First-principles data

| Compound | Symmetry | Case | Method | Remark | Result | experiment |
|---|---|---|---|---|---|---|
| monoclinic YAgSe2 | P2/m | - | MACE-MPA-0 (machine-learned potential) | - | bulk elastic modulus 41 GPa | - |
| cubic Nb3Mo5 | Im-3m | - | LDA | without LO-TO splitting | highest Γ-point phonon frequency 267 1/cm | - |
| YGa3N4 | Pmm2 | - | r2SCAN+D3(BJ) | - | enthalpy of formation -0.8 eV per atom | - |
| monoclinic Ge2Zn3O5 | Cm | - | HSE06 | - | D_calc 4.953 g/cm3; avg. NN distance rNN 1.893 Å; cell parameter a 12.51 Å; lattice constant b 3.162 Å; lattice parameter c 9.116 Å; β (conventional cell) 128.4 degrees | - |
| tetragonal CaCu2Sn | P4/mmm | - | PBEsol | - | single-crystal elastic constant C13 50.14 GPa; single-crystal elastic constant C33 102.8 GPa; single-crystal elastic constant C44 30.64 GPa; direction-averaged ωp 7.203 eV; bare in-plane plasma frequency ωp,ab 5.882 eV; free-carrier plasma energy in the c direction 9.297 eV | - |
| Cs3Li3As2 | R-3m | - | PBEsol | - | enthalpy of formation -0.5 eV per atom | - |
| CeCuGe | P63/mmc | -1.6% biaxial strain in the (0001) plane | PBEsol | - | density of states within about 0.2 eV of the Fermi energy 2.346 states/eV per atom; DOS spin polarization near EF 71.46 %; max. atomic spin moment ms 0.666 Bohr magnetons; strain energy per atom 3.371 meV/atom; average in-plane stress (σxx + σyy)/2 (tensile > 0) -1.973 GPa | unstrained CeCuGe (P63/mmc): ordered moment = 1.11 μB (for Ce, 1.5 K, neutron powder diffraction) |
| CaPN | P21/m | - | LDA | without LO-TO splitting | highest Γ-point phonon frequency 952 1/cm | - |